Calculated properties

At the MACE-MPA-0 (machine-learned potential) level, Pt$_2$AgCuAl$_6$ [P3m1, #156] shows a frequency of the lowest Γ-point optical mode (negative values denote imaginary frequencies) of 58.34 cm^-1.

At the OFR2 level, BaIrIn$_2$ [Cmcm, #63] (under 3 GPa pressure) shows a D(E) averaged from about 0.2 eV below to about 0.2 eV above E$_F$ of 0.454 states/eV per atom.

According to r²SCAN, PtRh$_3$Al$_4$ [Im$\bar{3}$m, #229] has a volume per atom of 13.5 Å^3/atom.

According to GGA-PBEsol, In$_3$AlGaP$_2$As$_3$ [Pm, #6] (uniaxial strain ∥ [001]: -1.6%) has a volume per atom of 24.7 Å^3/atom.

At the OFR2 level, Hf$_2$CTe [P6$_3$/mmc, #194] shows a calculated band gap of 0.00 eV.

At the vdW-DF level, HfZnBi [I4/mmm, #139] (+4.5% [110]/[001] shear strain) shows a D(E) averaged from about 0.2 eV below to about 0.2 eV above E$_F$ of 0.456 states/eV per atom.

At the LDA level, Cs2PdH6 [Fm-3m] (on the lattice of Rb2PdH6) shows a B$_0$ of 31 GPa.

At the HISS level, Pt$_2$NiSi$_3$ [R3m, #160] ((11$\bar{2}$0) biaxial strain, ε$_∥$ = -3%, ε$_⊥$ = 0) shows a D(E) averaged from about 0.2 eV below to about 0.2 eV above E$_F$ of 0.255 states/eV per atom, an elastic strain energy of 36.64 meV/atom and an average in-plane normal stress (+ tensile, − compressive) of -13.99 GPa.

According to rev-vdW-DF2, TaTi$_2$Se$_4$Te$_2$ [P3m1, #156] has a calculated band gap of 0.00 eV.

According to r²SCAN+rVV10, GeSb4S7 [P-3m1] has a volume per atom of 23.5 Å^3/atom.

According to r²SCAN, BeCu$_2$SnSe$_4$ [Ama2, #40] has a volume per atom of 21.7 Å^3/atom.

According to HSE, Sr$_2$TiO$_3$F$_2$ [P4/nmm, #129] has a lattice parameter a of 3.776 Å, a cell parameter along the c axis of 15.81 Å, a calculated density of 4.552 g/cm3 and a ⟨d$_{NN}$⟩ of 2.155 Å. In the lab, it shows a = 3.804, c = 15.51 Å (X-ray and neutron powder diffraction).